DFT results

Calculations on ErOI (space group P4/nmm) with r²SCAN+rVV10 yield a bulk modulus K of 40 GPa. With r2SCAN, we obtain for Sc4MgPdAu9 (space group I4) a room-temperature resistivity of 18 μΩ cm. With HSE06, we obtain for Y3CuO6 (space group #2) a HSE06 lattice thermal conductivity in the a direction at room temperature from the phonon BTE of 6.19 W/(m·K), a κ_L along b at room temperature (BTE, HSE06) of 7.18 W/(m·K), a lattice thermal conductivity along the c axis at room temperature (BTE, HSE06) of 5.10 W/(m·K), a cutoff MFP giving half of the total lattice thermal conductivity at room temperature by the BTE with the HSE06 hybrid functional of 29.4 nm, a mean lattice contribution to the thermal conductivity at room temperature with all elements monoisotopic (Boltzmann equation, HSE06) of 6.18 W/(m·K) and a fractional four-phonon scattering rate Γ_4/Γ_tot of heat-carrying phonons at room temperature from the HSE06 Boltzmann transport equation (BTE) of 11.6 %. With r²SCAN+U, we obtain for NiCr2O7(100) surface (space group #88) a specific surface energy of 0.2 J m-2. With r²SCAN+rVV10, we obtain for GaAlGe2Si4Te2 (space group #160) a ΔH_f of -0.2 eV/atom. Calculations on Lu3ZrHgTl3 (space group #166) with r2SCAN yield a largest site-resolved magnetic moment of 0.54 Bohr magnetons, a magnetisation μ_0M of 0.00 T, an absolute value of the spin polarization at E_F of 0.00 % and an energy of the lowest non-ferromagnetic order relative to the ferromagnetic state of -9.9 meV per magnetic atom. With r²SCANh, we obtain for KNaHg2Sb2Te6 (space group Pmn21) a net magnetization of 0.0 μB per atom. Calculations on Hf3Ti (space group #187) with r2SCAN yield a bulk modulus K of 110 GPa. With r2SCAN, we obtain for BN (space group #216) (remark: without LO-TO splitting) a highest phonon wavenumber at q = 0 (without LO–TO splitting) of 1044 cm^-1. As measured, BN (F-43m) has a highest zone-centre phonon of 1055 cm⁻¹ (zinc blende, UV Raman). With r2SCAN, we obtain for La2Zr2O5S2 (space group #139) a bulk modulus K of 128 GPa. Calculations on Hg2ZnTe3 (space group Imm2) with r2SCAN yield a calculated lowest direct bandgap of 0.13 eV. Calculations on Cu2Al2Te3Se (space group #5) with r²SCAN+rVV10 yield a LTC in the direction of easiest heat flow at room temperature from the phonon Boltzmann equation at the r2SCAN level of 8.72 W/(m·K) and an increase in lattice thermal conductivity on isotopic purification at room temperature (dispersion-corrected r2SCAN) of 1.9 %. Calculations on AgScV2Te4 (space group #10) with Boltzmann equation in r²SCAN yield a relative coherence contribution to the lattice thermal conductivity at room temperature (r2SCAN) of 21 % and a mean relative phonon linewidth at room temperature (r2SCAN) of 4.8 %. Calculations on Cd2ZnBeS4 (space group #82) with r²SCAN+rVV10 yield a bulk modulus K of 75 GPa. With HSE06 with spin-orbit coupling where it matters, at 300 K, we obtain for InGe3Te (space group #166) (carriers: both) a density of states effective mass for electrons m_de with the HSE06 hybrid functional of 0.13 m0 and a density of states effective mass of holes calculated with the HSE06 hybrid functional of 0.51 m0. Calculations on Cu2B2Se3S (space group #31) with HSEsol yield a static dielectric constant of 8. With a model fitted to full electron-phonon transport (PBEsol, on bands fitted to HSE06's, with spin-orbit coupling), we obtain for AgAlSi2As4 (space group #82) (carriers: holes) a peak thermoelectric power factor for hole doping of 25 μW/(cm K²). Calculations on Sc2TcCu (space group #225) with r2SCAN yield a mean atomic volume of 17 Å³/atom. With Meep, on r²SCAN with the gap of HSE06, we obtain for Ca2AgI5 (space group #12) an ER of the wire-grid polarizer (WGP) at 193 nm of 35.6 dB and a wire grid polarizer transmission (193 nm) of 29 %. Calculations on Li4MgGa2 (space group R-3m) with r2SCAN yield a ρ_calc of 2.66 g/cc, a cohesive energy E_c of 2.17 eV/atom and an electronic density of states at the Fermi level N(E_F) of 0.295 per eV per atom. With r2SCAN, we obtain for β-NaFeO2-type ZnGeN2(320) surface (remark: may be polar) a specific surface energy of 2.0 J m-2. With r2SCAN, we obtain for AgPtAuO4 (space group P2/m) a shear modulus μ of 26 GPa and an E of 65 GPa. With HSE06, we obtain for Li4ZnGa2 (space group R-3m) a Heyd–Scuseria–Ernzerhof (HSE06) bulk modulus B of 41 GPa, a modulus of rigidity from HSE06 of 35 GPa and an elastic modulus E at the HSE06 level of 83 GPa. Calculations on BeAl3As3S (space group Pmn21) with HSEsol (remark: without LO-TO splitting) yield a highest phonon wavenumber at q = 0 (without LO–TO splitting) of 532 cm^-1. With r2SCAN, we obtain for Y8CuP5S3 (space group #194) a shear modulus μ of 64 GPa and an E of 158 GPa. Calculations on ZrTiO4 (space group #13) with r2SCAN yield a signed distance to the hull of all other phases (positive above) of 5 meV atom⁻¹. With r2SCAN, we obtain for Li3MgHf12N16 (space group #71) a mean atomic volume of 11 Å³/atom. Calculations on CaOs3PtSb12 (space group #148) with r2SCAN yield a bulk modulus K of 106 GPa. Calculations on MgTi2N3 (space group #71) with r2SCAN yield a shear modulus μ of 196 GPa and an E of 466 GPa. With AMSET without the carriers' screening of phonons (r²SCAN's bands fitted to HSE06's, with spin-orbit coupling), we obtain for MgTe2 (space group #61) (temperature: 600, bands: hse06, carriers: holes, doping: 19) an AMSET-predicted Seebeck coefficient α at n_h = 10¹⁹ cm⁻³ and T = 600 K of 443 μV K⁻¹, a p-type PF_max (AMSET, 600 K) of 14.3 μW/(cm K²), a (S²σ)_max for hole doping along the highest-PF axis (AMSET, T = 600 K) of 19.7 μW/(cm K²), a best-to-worst-axis S²σ ratio at 600 K from AMSET, at the hole concentration that maximises the best-axis S²σ of 2.1 and a peak p-type ZT at 600 K with an assumed lattice thermal conductivity of 0.62. With r²SCAN+U+rVV10, we obtain for Fe4Sb2O(CO2)2F20 (space group #1) a net magnetization of 0.0 μB per atom. Calculations on Lu4Cu3ZnSn4 (space group #194) with r2SCAN yield a net magnetization of 0.0 μB per atom.